DFT results

15R-silicon carbide was studied in SevenNet-0 (machine-learned potential), where its volume per atom equals 10.5 Å³/atom. Experimentally, SiC (P3m1) has a volume of 10.34 Å³/atom (diffraction).
SnGeSe4 in I-4, No. 82 (+0.75% isotropic strain within the (001) plane) was studied in MS2, where its me* equals 0.30 mₑ.
Within LAK, Pb2O3 in P21/c (remark: doubtful) is found to have a me* of 1.46 mₑ.
Within PET-OMat-S (machine-learned potential), Hf2Ti3N5 (hafnium titanium nitride) in I4/mmm, No. 139 (+1.2% strain applied along the [001] axis) is found to have a volume per atom of 10.6 Å³/atom.
Within MACE-MPA-0 (machine-learned potential), PbYPSe in P4/mmm, No. 123 is found to have a VRH shear modulus G of 32.26 GPa, a VRH Young's modulus of 82.73 GPa, a C11 of 105.3 GPa, a C12 of 63.92 GPa, a C13 of 24.74 GPa and a C33 of 133.2 GPa.
SrAl2TiO6 (strontium aluminum titanium oxide) in P-3m1, No. 164 was studied in PBE (remark: doubtful), where its harmonic average of the effective mass of holes over crystal directions equals 1.227 mₑ.
A sheet of BiSb3Se6 (+2.25% in-plane biaxial strain) was studied in WC, where its calculated band gap equals 0.32 eV.
Within PBE, Sr2GaTaO6 in I4/m (-1% biaxial strain in the (001) plane) is found to have a strain energy of 2.094 meV atom⁻¹ and a mean in-plane normal stress in the tension-positive convention of -2.497 GPa.